Formula	Space group	Case	Functional	Remark	Atomic volume [Å^3/atom]	expt.
monoclinic RhCo3	P2_1/m	under biaxial strain of -1.5% in the (100) plane	DFT (LDA)	-	10.8	-
cubic Zr3VO8	Pm-3m	-	MACE-MPA-0 (machine-learned potential)	-	11.0	-
rock-salt YN	Fm-3m	+1.6% uniaxial strain along [110]	PET-OMat-S+D3(BJ) (machine-learned potential)	-	14.5	unstrained YN (Fm-3m): volume = 14.65 Å³/atom (diffraction)
AlB5N6	Amm2	at 2 GPa	GFN1-xTB (tight binding)	-	9.6	-
rhombohedral LiMnS2	R-3m	-	PET-OMat-S (machine-learned potential)	not the ground state	16.2	-
cubic MnFeIn4O8	F-43m	under biaxial strain of +1% in the (001) plane	DFT-PBEsol	not the ground state	13.1	-
trigonal ScGe2GaTe5	P3m1	-	DFT (LDA)	-	25.9	-
monoclinic Fe5Co3	C2/m	under biaxial strain of +2.4% in the (001) plane	MACE-MPA-0 (machine-learned potential)	-	12.0	-
WSSe	P3m1	-	PBE+D3(BJ)	-	18.6	-
rhombohedral Zr3Si3N8	R-3m	-	BLYP	-	11.4	-
trigonal NbTiAlC	P3m1	-	DFT-PBEsol	-	13.9	-
tetragonal Fe2Ni	I4/mmm	-	DFT-PBEsol	-	10.9	-
LuAl3	P63/mmc	-	DFT-PBEsol	-	18.1	-
La2PtAlSn2	Imm2	+0.8% biaxial strain in the (001) plane	SevenNet-l3i5 (machine-learned potential)	-	27.0	-
tetragonal Fe2CoNi	P4/mmm	-	DFT-PBEsol	-	10.8	-
LiAl3	I4/mmm	-	RPBE	-	16.8	-
GeSiO4	Cmmm	-1.2% uniaxial strain along [100]	DFT-PBEsol	-	8.5	-
rhombohedral NiO8ICl	R3	-	rVV10	-	14.2	-
orthorhombic LiAlNb2O6	Pmm2	under 8 GPa pressure	DFT (r2SCAN)	-	10.8	-
orthorhombic Al2Ni	Immm	-	DFT-PBE	-	13.5	-
PbF4	I4/mmm	-	PBEsol+D3(BJ)	-	14.2	volume = 14.48 Å³/atom (diffraction)
CdCl2-type NiCl2	R-3m	-2% biaxial strain in the (0001) plane	r2SCAN+rVV10	-	19.0	unstrained NiCl2 (R-3m): volume = 20.31 Å³/atom (diffraction)
cubic strontium hexaboride	Pm-3m	-	DFT (LDA)	-	10.1	-
Sc4InN5	R-3m	-1.6% biaxial strain in the (0001) plane	BLYP	-	11.9	-